PBE gives PbAl (#123) a volume per atom of 25.3 Å³ per atom.

PET-MAD-S 1.6 (machine-learned potential) predicts that Ti2WZrC4 (#119) has a volume per atom of 10.9 Å³ per atom.

PET-OMAD-S (machine-learned potential) gives copper aluminum oxide (CuAlO2) (#166) a volume per atom of 9.2 Å³ per atom. Experimentally, it has a volume of 10.04 Å³/atom (diffraction).

PET-OMAD-S (machine-learned potential) predicts that B2 rubidium chloride has a volume per atom of 29.4 Å³ per atom. Measurements on RbCl (Fm-3m) find a volume of 35.63 Å³/atom (diffraction).

PBEsol gives AlScN2 (#115) a volume per atom of 12.3 Å³ per atom.

PBE gives fcc calcium a volume per atom of 42.1 Å³ per atom. In experiments on it, the volume is 43.63 Å³/atom (299 K, diffraction).

rev-vdW-DF2 predicts that A15 trichromium silicide has a volume per atom of 11.3 Å³ per atom. When Cr3Si (Pm-3n) is measured, the volume is 11.81 Å³/atom (diffraction).

PBE predicts that AgLaSb2 (#129) has a volume per atom of 26.9 Å³ per atom.

PET-OMAD-S (machine-learned potential) gives Ba2PI (#166) a volume per atom of 39.0 Å³ per atom.

r2SCAN gives WHfC (#156) a volume per atom of 14.0 Å³ per atom.

PBEsol gives K3AuO (Pm-3m) (-1.5% biaxial strain in the (001) plane) a volume per atom of 27.3 Å³ per atom. As measured, unstrained K3AuO (Pm-3m) has a volume of 28.78 Å³/atom (diffraction).

PBEsol gives rock-salt lithium iodide a volume per atom of 25.7 Å³ per atom. Experiment gives it a volume of 27.00 Å³/atom (diffraction).